Computed values

MgTa2O6 [P42/mnm] by SevenNet-0 (machine-learned potential) => volume 11.7 Å³/atom [observed: volume = 11.38 Å³/atom (diffraction)]
In3Al3PAs5 [Cm], -1.5% uniaxial strain along [001] by DFT (PBEsol) => volume 24.8 Å³/atom
Hf1 N3 Ti1 Zr1 [Imm2], [100] axis strained uniaxially by -1.5% by SevenNet-l3i5 (machine-learned potential) => volume 11.2 Å³/atom
ordered Hf0.5Ti0.5N [Pmmn], pressure: 3 GPa by PET-MAD-S 1.6 (machine-learned potential) => volume 10.4 Å³/atom
C2 Ge2 Si3 Zr1 [P3m1], pressure: 4 GPa by MACE-MPA-0 (machine-learned potential) => volume 14.6 Å³/atom
ordered Sn0.5Ge0.5O2 [Pmn2_1], [100] axis strained uniaxially by +1% by rigid-ion Morse (force field) => volume 10.7 Å³/atom
ordered In0.25Sc0.25Al0.5N [P3m1] by DFT (r2SCAN) => volume 12.7 Å³/atom
HfTi3Si3Ge [Pm] by rSCAN => volume 15.6 Å³/atom
Mn1 P1 Pt1 [P-62m] by DFT (PBE) => volume 14.3 Å³/atom
ordered CdSe0.5Te0.5 [Cm], (001) biaxial strain, ε = +2% by PET-OMAD-S (machine-learned potential) => volume 31.8 Å³/atom
Fe1 O6 Sr1 Ti1 Zr1 [F-43m] by PET-OMat-S (machine-learned potential) => volume 13.0 Å³/atom
O8 Sc1 Ta2 Y1 [P2], (001) biaxial strain, ε = -1.6% by AM05 => volume 11.7 Å³/atom
Ag3 Ni3 Sn2 [Pm] by DFT (r2SCAN) => volume 15.6 Å³/atom
GaAlO3 [Cm], -2% biaxial strain in the (010) plane by MACE-MPA-0 (machine-learned potential) => volume 10.0 Å³/atom
stannite-type Cu2ZnSnSe4 by DFT (PBEsol) => volume 22.7 Å³/atom [observed: volume = 22.93 Å³/atom (diffraction)]
Bi3 Nb1 O9 V1 [P2_1] by PBE+U => volume 13.8 Å³/atom
In5GaN6 [P3m1], -1.5% biaxial strain in the (0001) plane by DFT (PBEsol) => volume 14.5 Å³/atom
ordered Ge0.25Si0.75 [P-4m2], (100) biaxial strain, ε = +3% by DFT (PBE) => volume 22.3 Å³/atom
Hg2SSe [P-4m2] by DFT (PBEsol) (remark: doubtful) => volume 27.3 Å³/atom
Ge1 Ir3 Si2 Ti3 [P-6] by PET-OMAD-S (machine-learned potential) => volume 14.4 Å³/atom
Al1 As1 Ga1 N1 [P3m1] by DFT (PBEsol) => volume 16.1 Å³/atom
ordered Nb0.5Ta0.5Si [P4/mmm] by DFT (LDA) => volume 16.2 Å³/atom
TaWCo6 [P-6m2], -1% uniaxial strain along [0001] by DFT (PBEsol) => volume 11.3 Å³/atom
BaSrTi2O6 [R3m], -0.8% biaxial strain in the (0001) plane by rigid-ion Morse (force field) (remark: doubtful) => volume 12.3 Å³/atom